Task: estimate the DFT-r2SCAN result for ordered Si₀.₅Ge₂.₅N₄ (No. 6) ((010) biaxial strain, ε = +0.75%).
Answer: V/N 12.2 Å^3/atom

Q: What does DFT (LDA) give for ZrSnTe₄ (No. 164)?
A: The wavenumber of the lowest-lying optical phonon at the Brillouin zone centre (negative if imaginary) is 25.51 cm-1.

Q: What does PW91 give for TaW₅ (No. 10)?
A: The mean density of states in a window of roughly ±0.2 eV centred on E_F is 0.373 states/eV per atom.

Q: What does DFT-r2SCAN give for ordered Ba₀.₅Ca₀.₅ZrO₃ (No. 123)?
A: The ρ is 5.266 g cm⁻³, the ⟨d_NN⟩ is 2.236 Å, the lattice constant a is 4.158 Å, the unit cell dimension c is 8.312 Å and the mean Ba-site bond distance (CN = 12) is 2.983 Å.

Q: What does PBE0@PBE give for SnWO₅ (No. 6) (+2.25% biaxial (010) strain at constant perpendicular cell length)?
A: The calculated bandgap is 3.40 eV.

Task: estimate the EAM (force field) result for TiCu (No. 187) (remark: doubtful: it relaxed to a cell whose proportions differ from the given one's by over 8%).
Answer: elastic stiffness coefficient c44 37.02 GPa

Q: What does DFT-PBEsol give for ordered CdSe₀.₂Te₀.₈ (No. 139)?
A: The mean density of states in a window of roughly ±0.2 eV centred on E_F is 0.432 states/eV per atom.

Task: estimate the PBE+D3(BJ) result for WMo3S8 (Pmm2) (at 1.5 GPa).
Answer: d_max from S to its first coordination shell 2.401 Å and relative volume variation -2.589 %

Task: estimate the SCAN result for LuScTi₂O₇ (No. 5).
Answer: calculated bandgap 4.16 eV

Q: What does DFT-PBEsol give for GaInAsBi (No. 25) (lattice fixed to that of GaInAsSb)?
A: The ⟨d_NN⟩ is 2.570 Å and the mean Bi-site bond distance (CN = 4) is 2.735 Å.

Task: estimate the GFN1-xTB (tight binding) result for Sn7Si5 (P3m1) (-1.2% uniaxial strain along [11-20]).
Answer: V/N 28.0 Å^3/atom

Task: estimate the PBE+D3(BJ) result for MgSnO₂ (No. 74).
Answer: V/N 16.4 Å^3/atom

Task: estimate the DFT-PBEsol result for Cu₃Mn (No. 47) ((001) biaxial strain, ε = -1.5%).
Answer: V/N 11.6 Å^3/atom

Task: estimate the GW (G0W0@PBE) result for wurtzite Si₀.₅Ge₀.₅.
Answer: calculated bandgap 0.89 eV
As measured, Si0.5Ge0.5 (alloy, amorphous) has an optical gap of 1.43 eV (film, hydrogenated a-Si,Ge:H, about 50 at.% Ge, magnetron sputtered, Tauc plot).

Task: estimate the GFN1-xTB (tight binding) result for Ge₂Si (No. 156) (+4.5% biaxial (0001) strain at constant perpendicular cell length).
Answer: strain-induced change in total energy 43.80 meV per atom and avg. in-plane stress (+ = tension) 5.615 GPa

Task: estimate the rev-vdW-DF2 result for InGaSbI (P3m1).
Answer: V/N 36.6 Å^3/atom

Task: estimate the PBE+D3(BJ) result for ReSeTe (No. 187).
Answer: mean density of states in a window of roughly ±0.2 eV centred on E_F 0.855 states/eV per atom, spin polarization near E_F 13.38 % and maximum atom-resolved spin moment 0.535 μB

Task: estimate the PBEsol+D3(BJ)-ATM result for low quartz (SiO₂).
Answer: V/N 12.4 Å^3/atom
In experiments on it, the volume is 12.58 Å³/atom (diffraction).

Task: estimate the DFT-r2SCAN result for CrHfCN (No. 8).
Answer: V/N 10.6 Å^3/atom

Task: estimate the TASK result for hexagonal GaP.
Answer: calculated bandgap 2.33 eV
When GaP (wurtzite, P63mc) is measured, the band gap is 2.13 eV (nanostructure, 4 K).

Q: What does SevenNet-l3i5+D3(BJ) (machine-learned potential) give for LiSbO2 (R-3m)?
A: The wavenumber of the lowest-lying optical phonon at the Brillouin zone centre (negative if imaginary) is -179.4 cm-1.

Task: estimate the DFT-PBEsol result for NaLi₂Bi₃S₆ (No. 12) ((010) biaxial strain, ε = +3%).
Answer: electron effective mass m* 0.25 mₑ

Q: What does DFT (LDA) give for VNbN2 (P3m1)?
A: The mean density of states in a window of roughly ±0.2 eV centred on E_F is 0.518 states/eV per atom and the mean Fermi speed is 2.823 10⁵ m/s.

Task: estimate the PET-MAD-S 1.6 (machine-learned potential) result for Hf₂VCN₂ (No. 71).
Answer: V/N 11.0 Å^3/atom